First-principles data

| Crystal | Symmetry | Case | Functional | Remark | Result | measured |
|---|---|---|---|---|---|---|
| NbWAl10 | P312, trigonal | - | PW91 | - | theoretical VBM–CBM gap 0.0 eV | - |
| titanium monosilicide | Cmmm, orthorhombic | - | MACE-MPA-0 (machine-learned potential) | - | V/N 14 Å³/atom | - |
| ordered Si0.5Sn0.5 | P-3m1, trigonal | - | GFN1-xTB (tight binding) | - | V/N 26 Å³/atom | - |
| MnNiF4 | Cmmm, orthorhombic | -1.6% axial strain in the [100] direction | GGA-PBEsol | - | a 6.590 Å; lattice parameter b 6.738 Å; cell parameter along the c axis 3.182 Å; mass density 4.457 g/cm3; nearest-neighbor distance averaged over all atoms 2.015 Å; shortest Ni nearest-neighbour distance 1.999 Å | - |
| TiHfC2 | P4/mmm | - | PW91 | - | enthalpy of formation -0.9 eV per atom | - |
| A15 Cr3Os | - | - | PBEsol+SOC | - | near-Fermi-level density of states (DOS, window half-width ≈ 0.2 eV) 1.393 states/eV per atom | - |
| ordered Na0.5Li0.5Se | P63/mmc, hexagonal | - | GGA-PBEsol | - | V/N 22 Å³/atom | - |
| ErV2SiC | Cmcm, orthorhombic | - | GGA-PBE | - | V/N 15 Å³/atom | - |
| Rb4Cd3MnF12 | R-3m, rhombohedral | - | PBE+U | - | magnetization M 0.2 Bohr magnetons per atom | - |
| HgZn5O6 | P3m1, trigonal | - | GGA-PBEsol | doubtful: it includes the strain energy of another functional's geometry | enthalpy of formation -1.2 eV per atom | - |
| NiAl2 | Fm-3m | on the lattice of RhAl2 | GGA-PBEsol | - | near-Fermi-level density of states (DOS, window half-width ≈ 0.2 eV) 0.464 states/eV per atom; average Fermi velocity 8.654 10⁵ m/s; maximum site-projected spin moment 0.000 Bohr magnetons | - |
| HgCd2SeTe2 | P3m1, trigonal | - | HSE06 hybrid DFT | - | theoretical VBM–CBM gap 0.2 eV | - |
| Al4SeS3 | Pm | - | PET-OMat-S (machine-learned potential) | - | lowest Γ-point phonon frequency excluding acoustic modes (imaginary reported as negative) 70.41 1/cm | - |
| L12 Fe3Ge | - | - | GGA-PBEsol | - | mass density 8.569 g/cm3; nearest-neighbor distance averaged over all atoms 2.543 Å; a 3.597 Å; ⟨d_NN⟩ (Ge site, 12-fold coordination) 2.543 Å | a = 3.66 Å (cubic L1_2 (ε1)) |
| Fe3Zn4 | C2/m, monoclinic | - | revPBE | - | magnetization M 0.9 Bohr magnetons per atom | - |
| Cd3Zn3Se2Te4 | P3m1, trigonal | +3% axial strain in the [1-100] direction | SevenNet-0 (machine-learned potential) | - | strain energy 3.119 meV atom⁻¹; uniaxial stress (tension positive) 1.101 GPa | - |
| MgCdTi4O8 | F-43m, cubic | fixed MgNiTi4O8 cell | GGA-PBEsol | - | magnetization M 0.1 Bohr magnetons per atom | - |
| AlB2-type MgB2 | P6/mmm | - | PBE+D4 | - | V/N 9 Å³/atom | volume 9.68 Å³/atom (diffraction) |
| TaIrSi2 | Pmn21, orthorhombic | biaxially strained by -1.5% in the (001) plane | GGA-PBE | - | V/N 14 Å³/atom | - |
| InGa2AlO6 | Cm | - | GGA-PBEsol | doubtful: it includes the strain energy of another functional's geometry | enthalpy of formation -2.1 eV per atom | - |
| antimony trichloride | P63, hexagonal | - | PET-MAD-S 1.6+D3(BJ) (machine-learned potential) | - | V/N 31 Å³/atom | - |
| L10 NiCu | - | - | GGA-PBEsol | without LO-TO splitting | highest phonon wavenumber at q = 0 (without LO–TO splitting) 294 1/cm | - |
| wurtzite SiGe | P63mc | - | PET-MAD-S 1.6 (machine-learned potential) | - | B_0 80 GPa | - |
| boron nitride | Fmm2, orthorhombic | -2.4% axial strain in the [100] direction | rev-vdW-DF2 | - | lowest Γ-point phonon frequency excluding acoustic modes (imaginary reported as negative) 740.2 1/cm | - |
| PbSiCTe | R3m, rhombohedral | - | rVV10 | - | lowest Γ-point phonon frequency excluding acoustic modes (imaginary reported as negative) 52.93 1/cm | - |
| ordered Zr0.5Ti0.5Si2 | Amm2, orthorhombic | biaxially strained by -3.6% in the (100) plane | GGA-PBEsol | - | near-Fermi-level density of states (DOS, window half-width ≈ 0.2 eV) 0.236 states/eV per atom; strain energy 34.31 meV atom⁻¹; average in-plane stress (tensile positive) -10.52 GPa | - |
| Sc2InGaSe6 | P-6m2, hexagonal | - | GGA-PBE | - | V/N 26 Å³/atom | - |
| TaNb2C3 | Cm | - | GGA-PBEsol | - | V/N 11 Å³/atom | - |
| SnCdSSe | Pmc21, orthorhombic | fixed SnGeSSe cell | r2SCAN+rVV10 | - | near-Fermi-level density of states (DOS, window half-width ≈ 0.4 eV) 0.160 states/eV per atom | - |
| ordered Zr0.5Ti0.5O2 | Cmmm, orthorhombic | biaxially strained by +1.6% in the (100) plane | rigid-ion Morse (force field) | - | lowest Γ-point phonon frequency excluding acoustic modes (imaginary reported as negative) 151.0 1/cm | - |
| WRu3 | Pmmm, orthorhombic | - | GGA-PBE | - | near-Fermi-level density of states (DOS, window half-width ≈ 0.2 eV) 0.944 states/eV per atom; average Fermi velocity 4.180 10⁵ m/s | - |
| Hf2SSeTe2 | P3m1, trigonal | P3m1 atomic arrangement with 10% mixed pairs | PBE+D3(BJ) | - | theoretical VBM–CBM gap 0.0 eV | - |